First-principles data

PET-OMat-S (machine-learned potential) run on Ir₃Cd₃Nb₂ (R-3m, no. 166), superlattice with 1/1 periodicity finished: polycrystalline shear modulus in the Voigt-Reuss-Hill approximation = 58.41 GPa, Hill-averaged Young's modulus = 157.4 GPa, νH = 0.347, speed of sound (longitudinal, polycrystalline) = 4.329 km/s, transverse sound velocity vt of the polycrystalline aggregate = 2.095 km/s, ΘD (elastic) = 271.8 K
PET-MAD-S 1.6 (machine-learned potential) run on WZr₂Ge₂ (P4/mbm, no. 127) finished: polycrystalline shear modulus in the Voigt-Reuss-Hill approximation = 99.30 GPa, Hill-averaged Young's modulus = 241.6 GPa, C11 = 292.8 GPa, C12 = 88.92 GPa, C13 = 79.60 GPa, C33 = 212.3 GPa
Stillinger-Weber (force field) run on wurtzite cadmium sulphide finished: polycrystalline shear modulus in the Voigt-Reuss-Hill approximation = 41.72 GPa, Hill-averaged Young's modulus = 102.0 GPa, C11 = 118.8 GPa, C12 = 34.38 GPa, C13 = 30.01 GPa, C33 = 123.2 GPa; vs expt.: shear modulus = 15 GPa, Young's modulus = 42 GPa, C11 = 90.7 GPa, C12 = 58.1 GPa (wurtzite, 300 K), C13 = 47.3 GPa, C33 = 93.8 GPa (wurtzite, 300 K)
SevenNet-0 (machine-learned potential) run on SnPb₃Te₄ (C2/m, no. 12) finished: polycrystalline shear modulus in the Voigt-Reuss-Hill approximation = 21.78 GPa, Hill-averaged Young's modulus = 55.13 GPa, Γ-point frequency of the computational cell's topmost phonon branch = 111.0 cm-1, νH = 0.266, speed of sound (longitudinal, polycrystalline) = 3.024 km/s, transverse sound velocity vt of the polycrystalline aggregate = 1.708 km/s
PET-OMAD-S (machine-learned potential) run on ordered Mo₀.₅W₀.₅ (P4/nmm, no. 129), superlattice with 4/4 periodicity finished: polycrystalline shear modulus in the Voigt-Reuss-Hill approximation = 105.6 GPa, Hill-averaged Young's modulus = 281.1 GPa, νH = 0.331, speed of sound (longitudinal, polycrystalline) = 5.285 km/s, transverse sound velocity vt of the polycrystalline aggregate = 2.656 km/s, ΘD (elastic) = 355.5 K
MACE-MPA-0 (machine-learned potential) run on MnFe3Co3Pt (Pmm2), 1 + 1 superlattice finished: polycrystalline shear modulus in the Voigt-Reuss-Hill approximation = 56.62 GPa, Hill-averaged Young's modulus = 153.2 GPa, Γ-point frequency of the computational cell's topmost phonon branch = 264.6 cm-1, νH = 0.353, speed of sound (longitudinal, polycrystalline) = 4.988 km/s, transverse sound velocity vt of the polycrystalline aggregate = 2.375 km/s
PET-OMat-S (machine-learned potential) run on Hf2Ti2In (Pmmn), 2 + 2 superlattice finished: polycrystalline shear modulus in the Voigt-Reuss-Hill approximation = 35.67 GPa, Hill-averaged Young's modulus = 95.39 GPa, νH = 0.337, speed of sound (longitudinal, polycrystalline) = 3.948 km/s, transverse sound velocity vt of the polycrystalline aggregate = 1.957 km/s, ΘD (elastic) = 240.0 K
MACE-MPA-0 (machine-learned potential) run on SnS2 (I-42d) finished: polycrystalline shear modulus in the Voigt-Reuss-Hill approximation = 7.59 GPa, Hill-averaged Young's modulus = 18.38 GPa, C11 = 19.94 GPa, C12 = -0.90 GPa, C13 = 12.76 GPa, C33 = 25.76 GPa